## Pb3S2Cl2 (C2/m)
DFT-PBEsol results
average ε∞: 7.094
zero-frequency electronic refractive index (directional average): 2.663

## As₄CdMgPb₂ (I-4, no. 82)
SevenNet-l3i5 (machine-learned potential) results
formation energy per atom: -0.07 eV per atom

## MgLaY (I4mm)
r2SCAN+rVV10 results
remark: doubtful: it includes the strain energy of another functional's geometry
formation energy per atom: -0.05 eV per atom

## Cs₃LaS₆Sc₂ (Cm, no. 8)
r2SCAN+rVV10 results
remark: doubtful
hole effective mass (harmonic mean over directions): 0.780 m₀

## MgPb₄Se₅ (R3m, no. 160)
SCAN+rVV10 results
electron effective mass m*: 0.74 m₀

## 1T-palladium ditelluride, -2% uniaxial strain along [11-20]
rev-vdW-DF2 results
volume: 25.7 Å^3/atom
observed: unstrained PdTe2 (P-3m1): volume = 23.90 Å³/atom (113 K, diffraction)

## K2CdSnS4 (C2)
PET-OMAD-S+D3(BJ) (machine-learned potential) results
volume: 25.9 Å^3/atom

## GeSi5C2 (P3m1)
AM05 results
near-Fermi-level density of states (DOS, window half-width ≈ 0.2 eV): 0.260 states/eV per atom

## scandium(III) telluride (Sc₂Te₃) (R-3, no. 148)
DFT-PBEsol results
remark: without LO-TO splitting
ω_max(Γ): 277 cm⁻¹

## CaIrO3-type magnesium metasilicate
DFT-r2SCAN results
theoretical electronic band gap: 6.02 eV
observed: MgSiO3 (enstatite, Pbca): band gap = 8.8 eV (300 K, normal-incidence specular reflectance)

## Au₂S₄SiZn (Pmn2₁, no. 31), -1.2% biaxial strain in the (001) plane
PET-OMAD-S+D3(BJ) (machine-learned potential) results
volume: 18.8 Å^3/atom

## MnPdCuGe2 (I-4m2)
DFT-PBEsol results
near-Fermi-level density of states (DOS, window half-width ≈ 0.2 eV): 0.345 states/eV per atom
spin polarisation of the electronic states near the Fermi level: 1.25 %
largest on-site spin moment: 3.811 μB

## In3Al2N5 (I-4m2)
DFT-HSE06 results
lowest zone-center optical phonon frequency (negative if imaginary): 91.28 cm⁻¹

## AgAlScZn (F-43m, no. 216)
r2SCAN+rVV10 results
theoretical electronic band gap: 0.00 eV

## Ba₂PbSSe₃Sn (Pm, no. 6), +2% uniaxial strain along [001]
PET-OMat-S (machine-learned potential) results
lowest zone-center optical phonon frequency (negative if imaginary): 27.53 cm⁻¹

## germania (GeO₂) (I-4, no. 82)
DFT-r2SCAN results
lowest zone-center optical phonon frequency (negative if imaginary): 15.15 cm⁻¹